NaAgSe (P4/nmm), -1.5% biaxial strain in the (001) plane; LDA; strain perpendicular to the (001) plane: 1.395 %
SrCaHf<sub>2</sub>O<sub>6</sub> (Fm-3m, #225); r2SCAN; calculated lowest direct band-gap energy E<sub>dir</sub>: 4.326 eV
FeAl (Pm-3m); r2SCAN; magnetic moment: 0.39 Bohr magnetons per atom
Si<sub>3</sub>GeSn<sub>2</sub> (Imm2, #44); r2SCAN; E<sub>f</sub>: 0.13 eV/atom
In3BSb2P2 (Cmm2), at 3 GPa; r2SCAN (remark: doubtful); electronic DOS in a window of about ±0.2 eV centered on the Fermi energy: 0.049 states/eV per atom
AgHgN (P-6m2); SevenNet-l3i5 (machine-learned potential) (remark: without LO-TO splitting); highest Γ-point phonon frequency: 472 cm-1
GeSi3 (P-6m2), +1.5% biaxial strain in the (11-20) plane; GFN1-xTB (tight binding); atomic volume: 23.0 A^3/atom
MnFe (P4/mmm), +0.8% uniaxial strain along [001]; PBEsol (remark: doubtful; without LO-TO splitting); highest Γ-point phonon frequency: 171 cm-1
Mg<sub>4</sub>P<sub>2</sub>Se (P4/mmm, #123); LDA; theoretical density: 2.744 g/cm^3; mean nearest-neighbour distance: 2.598 Å; lattice constant a: 5.273 Å; unit-cell parameter c: 5.183 Å; avg. NN distance at the P site (6 neighbors): 2.621 Å
hexagonal close-packed nickel, -1.6% uniaxial deformation along [1-100]; PBEsol; lattice constant a: 2.421 Å; unit-cell parameter c: 4.027 Å; theoretical density: 9.428 g/cm^3; mean nearest-neighbour distance: 2.421 Å; minimum first-shell coordination distance d<sub>min</sub> of Ni: 2.421 Å; longest Ni–neighbour distance in the first coordination sphere: 2.462 Å; vs measured: unstrained Ni (fcc, Fm-3m): density 8.85 g/cm³; unstrained Ni (hexagonal, P63/mmc): a = 2.5, c = 4.09 Å (condensed from nickel vapour)
Pd<sub>3</sub>Ru<sub>3</sub>GeSi<sub>2</sub> (P-6, #174); PBE; magnetic moment: 0.11 Bohr magnetons per atom
GaAl<sub>5</sub>Sb<sub>3</sub>As<sub>3</sub> (Pm, #6), +0.5% uniaxial deformation along [001]; PBEsol; E(ε) − E(0): 0.202 meV/atom; uniaxial stress (tension positive): 0.522 GPa
zinc-blende GaP (F-43m), +4.5% shear strain between [110] and [001]; PBE+D3(BJ); electron effective mass: 0.19 m0; vs measured: GaP (F-43m): electron mass 0.25 m_e (n-type, cyclotron mass, B along [100], pulsed-field cyclotron resonance)
sc arsenic; WC; Fermi velocity averaged over the Fermi surface: 16.39 10⁵ m/s
fluorite-type Al<sub>2</sub>Cu; EAM (force field); lowest Γ-point phonon frequency excluding acoustic modes (imaginary reported as negative): 223.3 cm-1
Bi3InS3Se3 (R3m), -2% biaxial strain in the (001) plane; PBE0; calculated electronic band gap: 1.73 eV
lonsdaleite germanium, external pressure of 4.5 GPa; r2SCAN; atomic volume: 21.7 A^3/atom; vs measured: Ge (Fd-3m) at ambient pressure: volume 22.63 Å³/atom (298 K, diffraction)
Hf<sub>3</sub>Si<sub>3</sub>N<sub>8</sub> (Imm2, #44), external pressure of 4 GPa; PBEsol; electron effective mass: 0.67 m0
Cd3SSeTe (P3m1, trigonal); PBE (remark: doubtful); C<sub>44</sub>: 12.19 GPa; ν (Hill average): 0.363; v<sub>L</sub> (polycrystal): 3.389 km/s; polycrystalline transverse sound velocity: 1.573 km/s; θ<sub>D</sub> from elastic constants: 168.7 K
CrWN<sub>2</sub> (P-6m2, #187), (0001) biaxial strain, ε = -1%; PBEsol (remark: doubtful); avg. in-plane stress (+ = tension): -7.718 GPa
indium monosulfide, nanosheet, using the InSe cell parameters; GLLB-SC; electron effective mass: 0.65 m0
RuVO<sub>4</sub> (Cmmm, #65), external pressure of 5 GPa; r2SCAN; electronic DOS in a window of about ±0.2 eV centered on the Fermi energy: 0.581 states/eV per atom
ZrCr<sub>3</sub>N<sub>4</sub> (Cmmm, #65); revPBE; maximum spin magnetic moment on a single atom: 2.687 μ_B
GaAl<sub>7</sub>N<sub>8</sub> (P3m1, #156), external pressure of 3 GPa; PET-OMat-S+D3(BJ) (machine-learned potential); atomic volume: 10.4 A^3/atom